Mg2ZrMnN4 (P2/m) was studied in r²SCAN, where its conduction-band effective mass equals 0.48 mₑ.
In5GaP3Sb3 (Pmm2) was studied in r²SCAN, where its cell volume per atom equals 29.2 A^3/atom.
Within r²SCAN, HgZn2Te3 (Cc) is found to have a hole effective mass (harmonic mean over directions) of 0.162 mₑ.
CsUTiTe5 (Pmma) (+2.4% biaxial (001) strain at constant perpendicular cell length) was studied in HSE, where its calculated electronic band gap equals 0.00 eV.
SNF (P-421c) (at 1 GPa) was studied in rev-vdW-DF2 (remark: doubtful: two programs disagree under rev-vdW-DF2), where its cell volume per atom equals 13.7 A^3/atom.
Within HSE, CdZnTe2 (Pmm2) is found to have a calculated electronic band gap of 1.72 eV.
Cu2MnGeS4 (I-42m) (+2% biaxial strain in the (001) plane) was studied in GGA-PBEsol, where its density of states within about 0.2 eV of the Fermi energy equals 0.104 states/eV per atom, its spin polarisation of the electronic states near the Fermi level equals 6.22 %, its maximum spin magnetic moment on a single atom equals 3.989 μ_B, its strain energy equals 3.940 meV per atom and its average in-plane stress (tensile positive) equals 1.775 GPa. Measurements on unstrained Cu2MnGeS4 (Pmn21) find an ordered moment of 4.3 μB (for Mn, neutron diffraction).
GaSiGe2C3N (Pm) was studied in r2SCAN+D3(BJ)-ATM, where its conduction-band effective mass equals 0.36 mₑ.
Within TASK, Rb2TlTb3S6 (C2/m) is found to have a net spin moment of 1.50 μ_B/atom.
ScRhGeAl4 (P4/mmm) was studied in PET-OMat-S (machine-learned potential), where its B0 equals 93 GPa.
CaZrNb2O8 (I-4m2) was studied in r²SCAN, where its strong-absorption onset (α = 10 μm⁻¹) equals 4.715 eV, its R(589 nm) equals 13.55 %, its RI at 589 nm equals 2.165, its imaginary part of the refractive index at 589 nm equals 0.000, its RI at 193 nm equals 2.540 and its imaginary part of the refractive index at 193 nm equals 1.049.
Within GGA-PBEsol, HgPbZn8Se6Te4 (C2) (remark: doubtful) is found to have a hole effective mass (harmonic mean over directions) of 1.462 mₑ.
Within MACE-MPA-0 (machine-learned potential), Rh8Li3ZnGe4 (I4/mmm) is found to have a second-order elastic constant C44 of 63.84 GPa, a νH of 0.294, an isotropic aggregate VP of 4.910 km/s, a S-wave velocity of the polycrystalline material of 2.652 km/s and a Debye temperature from elastic constants of 371.3 K.
HfVS3Se (Pm) was studied in r2SCAN+rVV10, where its E_form equals -1.36 eV/atom.
Within HSE, Sc2PSe (Pmmn) is found to have a density of states within about 0.2 eV of the Fermi energy of 0.255 states/eV per atom.
Ru2CoSi (F-43m) was studied in r²SCAN (remark: doubtful: the cell is unstable against strain in DFT), where its isotropic aggregate VP equals 5.879 km/s, its S-wave velocity of the polycrystalline material equals 2.672 km/s and its Debye temperature from elastic constants equals 382.4 K.
CrIr3 (Pm-3m) (under +2.25% shear between [110] and [001]) was studied in DFT-LDA, where its net spin moment equals 0.26 μ_B/atom.
Within GGA-PBEsol, TiMnAu4Zn2 (P4/mmm) is found to have a net spin moment of 0.47 μ_B/atom.
CoAl3 (P6_3/mmc) ([0001] axis strained uniaxially by +1.5%) was studied in HSE, where its cell volume per atom equals 13.8 A^3/atom.
Al3Sb2Se (Immm) was studied in r²SCAN, where its theoretical density equals 5.018 g/cm^3, its ⟨dNN⟩ equals 2.779 Å, its unit-cell parameter a equals 3.984 Å, its lattice constant b equals 5.603 Å, its c-axis length equals 11.96 Å and its average of the 6 shortest interatomic distances from the Al site equals 2.813 Å.
Ti3Ru4 (I4/mmm) was studied in AM05, where its calculated electronic band gap equals 0.00 eV.
MgPb3S4 (C2/m) (biaxial ε∥ = -1%, (001) plane) was studied in PET-OMat-S (machine-learned potential), where its cell volume per atom equals 24.5 A^3/atom.
Within HSE, FeCoNi6 (Cmcm) (+0.5% biaxial strain in the (010) plane) is found to have a net spin moment of 1.19 μ_B/atom.
Within GGA-PBEsol, Nb2Ru3Mo4 (P-3m1) is found to have an E_form of 0.09 eV/atom.